Sc₄Bi₂AsTe in #65 by optB86b-vdW → volume 25 Å³ per atom
LaBi4AgS8 in R3m by PBEsol → volume 28 Å³ per atom
LuScTi₂O₇ in #5 by AM05 → volume 14 Å³ per atom
skippenite (Bi₂Se₂Te) by PET-OMat-S+D3(BJ) (machine-learned potential) → volume 30 Å³ per atom [experiment: volume = 29.43 Å³/atom (diffraction)]
TaW₂Mo₂ in #139 by r2SCAN → volume 16 Å³ per atom
RuNi in #166 by LDA → volume 12 Å³ per atom
Ti3MoSi2 in Fmm2, +2% uniaxial strain along [010] by rVV10 → volume 15 Å³ per atom
ScIrSn in #216 by LDA → volume 20 Å³ per atom
Ag2Zn in I4/mmm, +1.2% biaxial strain in the (100) plane by MACE-MPA-0 (machine-learned potential) (remark: doubtful: it relaxed to a cell whose proportions differ from the given one's by over 8%) → volume 17 Å³ per atom
Au₂SnSSe₂ in #36 by PBEsol → volume 29 Å³ per atom
Au₃Ag in #25 by PBEsol → volume 17 Å³ per atom
InGa3SbAs3 in Amm2 by SevenNet-0 (machine-learned potential) → volume 27 Å³ per atom
Li2PdAl in F-43m by rev-vdW-DF2 → volume 14 Å³ per atom [experiment: volume = 13.72 Å³/atom (diffraction)]
SrLa2TiO6 in R-3 by WC → volume 14 Å³ per atom
MgCdSTe in P3m1 by PBEsol → volume 29 Å³ per atom
LiLa₂CuO₂Te₂ in #115 by rMS-RPBEl → volume 21 Å³ per atom
V₆PtNi in #200 by r2SCAN+SOC → volume 13 Å³ per atom
AgZn₃ in #139 by r2SCAN+SOC → volume 15 Å³ per atom
ScIrGa₂ in #63, -1.5% uniaxial strain along [010] by vdW-DF2 (remark: doubtful: it relaxed to a cell whose proportions differ from the given one's by over 8%) → volume 19 Å³ per atom
Zn₂Ga₃AlO₈ in #166, +1.5% biaxial strain in the (0001) plane by PBEsol → volume 10 Å³ per atom
Rh₂ZnAl in #225, +2% uniaxial strain along [001] by HSE06 → volume 13 Å³ per atom
MgSnHg₂S₄ in #121 by r2SCAN → volume 27 Å³ per atom
Sn₃S₂Se₄ in #164 by HSE06+D3(BJ) → volume 24 Å³ per atom
TiOs₂Si in #225 by HSE06 → volume 13 Å³ per atom